Li2TaNbO6 (R-3), -2% biaxial strain in the (0001) plane; DFT-PBEsol; theoretical minimum vertical band gap 3.091 eV
beta-Li$_{2}$SO$_{4}$, -0.75% strain applied along the [010] axis; r2SCAN+D3(BJ); theoretical minimum vertical band gap 7.081 eV
tetragonal Sr$_{2}$ZnN$_{2}$ (I4/mmm, tetragonal); r2SCAN+rVV10; theoretical minimum vertical band gap 1.103 eV
MgSn$_{2}$O$_{3}$, two-dimensional structure, uniaxially strained by +4% along a shortest lattice vector, transverse dimensions unchanged; HSE06@PBE; theoretical minimum vertical band gap 3.297 eV
rhombohedral BiScO$_{3}$ (R-3c, rhombohedral); DFT-HSE06; theoretical minimum vertical band gap 3.024 eV
polar orthorhombic ZrO$_{2}$, (001) biaxial strain, ε = -3%; r2SCAN+rVV10; theoretical minimum vertical band gap 4.308 eV; vs measured: unstrained ZrO2 (monoclinic, P21/c): smallest direct gap = 5.3 eV (electron energy loss spectroscopy)
tetragonal HfZrSi$_{2}$O$_{8}$ (I-4m2, tetragonal), -2.4% axial strain along [100] at fixed cross-section; HSE06@PBE; theoretical minimum vertical band gap 7.585 eV
CsInSeTe (Fmmm); HSE06@PBE; theoretical minimum vertical band gap 2.212 eV
rhombohedral Pb$_{2}$SSe (R-3m, rhombohedral), 2 GPa; DFT-PBEsol (remark: doubtful: the gap is so narrow that the bands may be crossed or inverted); theoretical minimum vertical band gap 0.054 eV; vs measured: PbS0.5Se0.5 (alloy, Fm-3m) at ambient pressure: band gap = 0.33 eV (300 K)
TiVO3 (R3c), +2% biaxial strain in the (10-10) plane; DFT-r2SCAN; theoretical minimum vertical band gap 0.824 eV
Ge2Si (P3m1), +1.5% biaxial strain in the (0001) plane; GW (G₀W₀@PBE); theoretical minimum vertical band gap 0.756 eV
kesterite Ag$_{2}$ZnSnS$_{4}$; DFT-PBE; theoretical minimum vertical band gap 0.573 eV
trigonal Al$_{3}$PAs$_{2}$ (P3m1, trigonal), 1 GPa; PBE0; theoretical minimum vertical band gap 3.733 eV
trigonal Mo$_{2}$SSe$_{3}$ (P3m1, trigonal); DFT-HSE06; theoretical minimum vertical band gap 1.708 eV
B3 BeS; DFT-HSE06; theoretical minimum vertical band gap 6.841 eV
chalcopyrite-type CuPN$_{2}$; DFT-PBE; theoretical minimum vertical band gap 2.069 eV